Simulation summary

Hf2ZrS5Se (P3m1)
functional: MN15-L
hole mass (harmonic mean over directions): 0.355 m_e
median energy of the optical transitions: 4.895 eV

Zr3Ru3GeSi2 (P-62m)
functional: DFT (r2SCAN)
formation energy: -0.91 eV per atom

Sn2Cd3SeTe4 (Cm)
functional: GW (G₀W₀@r2SCAN)
theoretical smallest direct gap: 1.642 eV

WMoAuAl5 (Pmm2)
functional: hybrid DFT (HSE06)
volume: 15.1 Å³ per atom

Al$_4$Ni$_5$W (P4/mmm, tetragonal)
functional: PET-OMat-S (machine-learned potential)
elastic constant C44: 133.7 GPa
Poisson's ratio (Hill average): 0.319
longitudinal speed of sound in a polycrystal: 5.877 km/s
transverse speed of sound in a polycrystal: 3.028 km/s
elastic Debye temperature: 438.0 K

BaAs2O6 (C2/c), -0.75% uniaxial strain along [001]
functional: DFT (PBEsol)
volume: 14.0 Å³ per atom

naphthalene (C$_{10}$H$_8$), P = 0.5 GPa
functional: TASK
theoretical band gap: 3.66 eV
lab value: C10H8 (P21/c) at ambient pressure: band gap = 5.0 eV (lower end of the quoted range of measured gaps)

RbGaHf2O6 (P4/mmm), +3% biaxial strain in the (110) plane
functional: GLLB-SC
theoretical band gap: 4.09 eV

CrMoO6 (P4/mmm)
functional: DFT-LDA
density of states within about 0.2 eV of the Fermi level: 0.488 states/eV per atom

CdO$_5$RhSr$_2$ (Immm, orthorhombic), -2.25% (001) biaxial strain
functional: DFT (r2SCAN)
volume: 13.7 Å³ per atom

CrF$_2$O (C2/c, monoclinic)
functional: PBEsol+DMFT
largest lasting moment of a d shell in the paramagnet: 1.942 μB
largest instantaneous moment of a d shell: 2.340 μB

C$_{14}$H$_4$O$_{12}$ (P$\bar{1}$, triclinic)
functional: r2SCAN+D3(BJ)
volume: 10.2 Å³ per atom